ScZr2Zn6 (P6/mmm) was studied in AM05, where its electronic density of states near the Fermi level (within about 0.2 eV) equals 0.708 states/eV per atom. Within SCAN, PbSi3 (P-6m2) is found to have an electronic density of states near the Fermi level (within about 0.2 eV) of 0.159 states/eV per atom. Pd (Fm-3m) (+1.6% uniaxial strain along [111], other dimensions held) was studied in optB88-vdW, where its electronic density of states near the Fermi level (within about 0.2 eV) equals 2.343 states/eV per atom, its average band velocity magnitude at E_F equals 2.742 10⁵ m/s, its direction-averaged ω_p equals 7.005 eV, its in-plane Drude plasma frequency equals 7.104 eV, its free-carrier plasma energy in the c direction equals 6.802 eV and its directionally averaged resistivity–mean free path product equals 4.436 10⁻¹⁶ Ω m². In the lab, unstrained Pd (Fm-3m) shows a plasma energy of 5.46 eV (Drude fit by eye to infrared optical constants) and a plasma energy of 5.67 eV (from infrared Drude fit, optical). GaS (#194) was studied in HSE06+D3(BJ), where its electronic density of states near the Fermi level (within about 0.2 eV) equals 0.234 states/eV per atom and its average band velocity magnitude at E_F equals 10.02 10⁵ m/s. Rh₃Sn (#221) (keeping the Ni₃Sn lattice) was studied in TPSS, where its electronic density of states near the Fermi level (within about 0.2 eV) equals 0.742 states/eV per atom and its average band velocity magnitude at E_F equals 4.249 10⁵ m/s. TiPd2 (I4/mmm) (-2% uniaxial strain along [001]) was studied in TPSS, where its electronic density of states near the Fermi level (within about 0.2 eV) equals 0.693 states/eV per atom, its average band velocity magnitude at E_F equals 3.167 10⁵ m/s, its strain energy per atom equals 3.226 meV atom⁻¹ and its uniaxial normal stress (compression negative) equals -3.307 GPa. Within rVV10, hexagonal Sb₂Te (under uniaxial strain of -0.8% in the [1-100] direction) is found to have an electronic density of states near the Fermi level (within about 0.2 eV) of 0.060 states/eV per atom, a strain energy per atom of 0.343 meV atom⁻¹ and a uniaxial normal stress (compression negative) of -0.368 GPa. NiO₂Sn (#194) was studied in MVS (remark: not the ground state), where its electronic density of states near the Fermi level (within about 0.2 eV) equals 0.418 states/eV per atom, its spin polarization near the Fermi level equals 51.51 % and its maximum site-projected spin moment equals 1.563 μB. Ag₂BZn₆ (#225) was studied in optB86b-vdW (remark: doubtful), where its electronic density of states near the Fermi level (within about 0.2 eV) equals 0.371 states/eV per atom. Al₃La₂Pt (#166) was studied in BEEF-vdW, where its electronic density of states near the Fermi level (within about 0.2 eV) equals 0.569 states/eV per atom. Nb₆TaZn (#200) was studied in BLYP, where its electronic density of states near the Fermi level (within about 0.2 eV) equals 1.240 states/eV per atom. Within r²SCAN, CaIr₂Ti₂ (#139) (P = 7.5 GPa) is found to have an electronic density of states near the Fermi level (within about 0.2 eV) of 0.754 states/eV per atom. LaNiCuSi (P63mc) was studied in r²SCAN, where its electronic density of states near the Fermi level (within about 0.2 eV) equals 0.646 states/eV per atom. Within WC, Cu₄IrPd₃ (#123) (keeping the IrPd₃Zn₄ lattice) is found to have an electronic density of states near the Fermi level (within about 0.2 eV) of 1.278 states/eV per atom. As₂BeMg₃O (#123) was studied in GGA-PBEsol, where its electronic density of states near the Fermi level (within about 0.2 eV) equals 0.115 states/eV per atom. Ga₂ScY (#38) was studied in HSE, where its electronic density of states near the Fermi level (within about 0.2 eV) equals 0.578 states/eV per atom, its average band velocity magnitude at E_F equals 3.439 10⁵ m/s, its VRH shear modulus G equals 51.14 GPa, its Young's modulus (Voigt–Reuss–Hill average) equals 124.9 GPa, its Poisson's ratio from the Hill-averaged bulk and shear moduli equals 0.221 and its longitudinal sound speed in the polycrystalline material equals 5.281 km/s.